When the Au_Pt defect in Pt1 Ru4 (space group P6_3/mmc) (25% Au doping) is calculated with DFT (LDA), the DOS within ~0.4 eV of E_F is 0.939 states/eV per atom.

When the Ge_C defect (site 3 of 8) in C8 Si5 Ta3 (space group P3m1) (12.5% Ge doping) is calculated with hybrid DFT (HSE06), the DOS within ~0.4 eV of E_F is 0.237 states/eV per atom.

We ran SOGGA on the neutral O_i defect in Ga4 Y3 Zn4 (space group C2/m) (33 atoms per supercell, pure elements as reference) (remark: doubtful: it includes the strain energy of another functional's geometry) and found that its defect formation enthalpy ΔH_f is -3.54 eV.

We ran hybrid DFT (HSE06) on a Co1 Rh1(10-10) slab (space group P-3m1) (slab thickness = 4.5 Å) (remark: doubtful: it includes the strain energy of another functional's geometry) and found that its surface energy γ is 2.10 J/m^2.

When the neutral B_i defect in Ca1 P2 Pd2 (space group P2/m) (supercell of 30 atoms) is calculated with DFT (PBEsol), the DOS within ~0.4 eV of E_F is 0.335 states/eV per atom.

When a Ba5 Bi2 O2(110) slab (space group C2/m) (slab thickness = 10.3 Å) is calculated with hybrid DFT (HSE06), the calculated energy gap is 0.88 eV.

We ran DFT (PBEsol) on a Ga1 Pd2 Sc1(110) slab (space group Fm-3m) (slab thickness = 11.1 Å) and found that its vacuum work function is 4.03 eV.

When a Ga1 H1 Rb1 Sb1(11-20) slab (space group P3m1) (slab thickness = 8.7 Å) is calculated with hybrid DFT (HSE06), the VBM depth below vacuum is 4.43 eV.

When As1 F6 K1 (R-3) is measured, the volume is 14.17 Å³/atom (291 K, diffraction). We ran hybrid DFT (HSE06) on As1 F6 K1 (space group C2/m) and found that its average volume per atom is 16.3 A^3/atom.

We ran SevenNet-l3i5 (machine-learned potential) on an Ag1 Gd2 Zn1(110) slab (space group P4/mmm) (slab thickness = 5.1 Å) and found that its surface energy γ is 0.64 J/m^2.

We ran DFT (r2SCAN) on a Ca2 Mg1 Pd2(100) slab (space group Immm) (slab thickness = 4.3 Å) and found that its vacuum work function is 3.19 eV.

We ran hybrid DFT (HSE06) on the neutral P_Cu defect in Cu4 La1 P3 (space group P4/mmm) (32 atoms per supercell, pure elements as reference) (remark: doubtful: it includes the strain energy of another functional's geometry) and found that its defect formation enthalpy ΔH_f is 0.95 eV.